Formula, Space group, System, expt., Theory, Remark, Result
Cl6MgSr2, "C2/m, No. 12", -, -, r2SCAN+D3(BJ), -, mean distance d_avg of the 3 nearest atoms from the Cl site 2.823 Å
S4Te2VZr2, "Cm, No. 8", "+1.5% shear, axes [010] and [001]", -, r2SCAN+D3(BJ), -, magnetization M 0.15 Bohr magnetons per atom
Ni2Si3Ti, "R3m, No. 160", -, -, PET-OMat-S (machine-learned potential), -, E_f -0.51 eV per atom
Au6CdPb, "Pmm2, No. 25", -, -, hybrid DFT (HSE06), -, calculated band-gap energy 0.00 eV
C10H8I2N2Pt, "C2/c, No. 15", P = 2 GPa, -, rVV10, doubtful: the cell may not be fully relaxed, hole effective mass mh* harmonically averaged over directions 2.531 m_e
Se3Te5Ti4, -, two-dimensional structure, -, DFT-PBEsol, -, calculated band-gap energy 0.00 eV
Sc4Zn5Zr, "P4/mmm, No. 123", -, -, DFT-PBEsol, -, E_f -0.36 eV per atom
O6Rh2Sr, "P-31m, No. 162", -, -, DFT-PBEsol, doubtful, E_f -1.25 eV per atom
α-tetrathiafulvalene (C6H4S4), -, -, -, r2SCAN+D3(BJ), doubtful, CBM effective mass 1.32 m_e
Fe7Pt2Co5, P4/mmm, -, -, MS-B86bl, -, N(E) within ~0.4 eV of EF 0.610 states/eV per atom; spin polarization P close to the Fermi level -52.31 %; largest atomic spin magnetic moment 2.995 μ_B
Ge4IrRh, "P4/mmm, No. 123", -, -, DFT (LDA), doubtful: it includes the strain energy of another functional's geometry, E_f -0.23 eV per atom
Hf6Ga2C, P4/mmm, -, -, rSCAN, -, N(E) within ~0.2 eV of EF 0.737 states/eV per atom
LaPdSb2, P4/nmm, -, -, DFT (r2SCAN), -, volume per atom 26.0 Å³/atom
Cu3Ga2Pt2, "R3m, No. 160", lattice parameters set to Pt2Cu3Al2 values, -, DFT-PBEsol, -, N(E) within ~0.2 eV of EF 0.402 states/eV per atom
Al5CoNiTi4, "Pm, No. 6", -, -, HISS, -, N(E) within ~0.4 eV of EF 0.337 states/eV per atom
Zr5S4, I4/m, at 5 GPa, -, GFN1-xTB (tight binding), -, calculated band-gap energy 0.00 eV
As2MnO6, "P-31m, No. 162", lattice parameters set to MnSb2O6 values, -, MS2, -, magnetization M 0.56 Bohr magnetons per atom
Ba2FeTaO6 (barium iron tantalate), "P4/mmm, No. 123", -, -, mBEEF, "not the ground state; doubtful: the k-mesh, or the interpolation on it, may be too coarse", largest atomic spin magnetic moment 3.997 μ_B
PtV3, "Pm-3m, No. 221", -, volume = 15.04 Å³/atom (diffraction), DFT (r2SCAN), -, volume per atom 13.8 Å³/atom
GeNi2Si, "Fm-3m, No. 225", P = 12 GPa, -, SCAN, -, N(E) within ~0.2 eV of EF 0.300 states/eV per atom; average vF 6.891 10⁵ m/s
C2F6Te, "P21/m, No. 11", -, -, DD-RSH-CAM, -, calculated band-gap energy 5.44 eV
Co2GeNb2Si, "P-4m2, No. 115", uniaxially strained by -1.2% along [001], -, MS-PBEl, -, hole effective mass mh* harmonically averaged over directions 0.587 m_e; elastic strain energy 2.097 meV/atom; uniaxial tensile stress (negative in compression) -3.690 GPa
Au6HfPd, "C2, No. 5", -, -, DFT (r2SCAN), -, E_f -0.28 eV per atom
N2WZr, "P-6, No. 174", biaxially strained by -2% in the (0001) plane, -, MACE-MPA-0 (machine-learned potential), -, elastic strain energy 11.85 meV/atom; direction-averaged in-plane stress σip (positive for tension) -8.708 GPa
Al2Ge2O7, "P43212, No. 96", -, -, hybrid DFT (HSE06), -, calculated band-gap energy 5.16 eV
Ge2PbSn, "Pmn21, No. 31", -, -, SevenNet-0 (machine-learned potential), -, energy relative to the ordered Pmc21 structure 7.780 meV/atom
Mg4Pd3In, P4/mmm, -1.2% uniaxial strain along [001], -, DFT (r2SCAN), -, a 4.501 Å; cell length c 6.717 Å; mass density 6.483 g/cm^3; nearest-neighbor distance averaged over all atoms 2.768 Å; d_min(Mg–first shell) 2.726 Å; longest Mg bond length in the first coordination shell 3.183 Å
Fe2Ni5Pt, "Cmmm, No. 65", biaxially strained by +1.5% in the (001) plane, -, DFT-PBEsol, -, N(E) within ~0.2 eV of EF 0.796 states/eV per atom; spin polarization P close to the Fermi level -59.82 %; largest atomic spin magnetic moment 2.922 μ_B; elastic strain energy 3.864 meV/atom; direction-averaged in-plane stress σip (positive for tension) 3.686 GPa
CsH2Rb, "P4/mmm, No. 123", -, -, DFT-PBEsol, -, elastic tensor component C13 -1.09 GPa; elastic tensor component C33 46.59 GPa; elastic tensor component C44 5.68 GPa; Hill-averaged Poisson ratio 0.206; longitudinal sound velocity vl (polycrystalline) 2.797 km s⁻¹; transverse wave speed cT in a polycrystalline solid 1.702 km s⁻¹
TiTe3 (titanium tritelluride), "P4/mmm, No. 123", lattice parameters set to SnTe3 values, -, hybrid DFT (HSE06), -, calculated band-gap energy 0.00 eV
Al3Ir2PdZr3, "P-62m, No. 189", -, -, PET-OMat-S (machine-learned potential), -, elastic tensor component C44 91.20 GPa; Hill-averaged Poisson ratio 0.346; longitudinal sound velocity vl (polycrystalline) 4.917 km s⁻¹; transverse wave speed cT in a polycrystalline solid 2.388 km s⁻¹; Debye temperature (elastic) 306.9 K
Ti4Mo3, C2/m, +1.5% biaxial strain in the (100) plane, -, DFT (r2SCAN), -, calculated band-gap energy 0.00 eV